DFT results

Compound, Space group, Theory, Rigidity modulus [GPa], Young's modulus E [GPa], experimental value
TmBiTe3, R-3m, r2SCAN+U+rVV10, 17, 42, -
monoclinic Cu₂CdSiTe₂Se₂, C2, r2SCAN+rVV10, 24, 65, -
cubic CrFe₃, Pm-3m, DFT-r2SCAN, 37, 102, -
SrAl2O4, P21, DFT-r2SCAN, 49, 123, -
monoclinic Rh₄Si₅, P2₁/m, DFT-r2SCAN, 102, 261, -
monoclinic U₃HfN₄, P2/c, DFT-r2SCAN, 88, 229, -
rhombohedral Ni(ClO₄)₂ (nickel perchlorate), R-3, r2SCAN+U+rVV10, 24, 55, -
cubic BiNiSe, P2₁3, DFT-r2SCAN, 46, 119, -
Sc2Os5B4, Pbam, DFT-r2SCAN, 161, 408, -
AlB2-type niobium diboride, -, DFT-r2SCAN, 212, 514, Young's modulus 637 GPa (298 K)
orthorhombic Sr₄Ga₃Si, Pmm2, DFT-r2SCAN, 22, 55, -
L12 Sc₃In, -, DFT-r2SCAN, 44, 107, -
triclinic FeSc₈V₇O₃₂, P1, DFT-r2SCAN, 50, 136, -
rhombohedral Gd₁₅LuBi₁₆O₄₈, R3, DFT-r2SCAN, 37, 95, -
MgPt6Cu, Fm-3m, DFT-r2SCAN, 78, 209, -
hexagonal chromium disilicide, -, DFT-r2SCAN, 176, 416, "shear modulus 153.3 GPa (single crystal), Young's modulus 354.6 GPa (single crystal)"
cubic Co₇Si₁₆Sb, Fm-3m, DFT-r2SCAN, 66, 174, -
SrIr2Ge2, I4/mmm, DFT-r2SCAN, 73, 177, -
monoclinic Sr₁₅Cu₈CdO₂₄, C2, r2SCAN+U, 58, 148, -
Gd(CN2)F, Cmcm, DFT-r2SCAN, 50, 126, -
Ti2N2F, I4/mmm, DFT-r2SCAN, 122, 310, -
tetragonal BaAgSF, P4/nmm, DFT-r2SCAN, 27, 69, -
tetragonal Ni₄₇PtCu₁₆, I4/mmm, DFT-r2SCAN, 87, 228, -
monoclinic HfSn₃O₈, P2, DFT-r2SCAN, 87, 228, -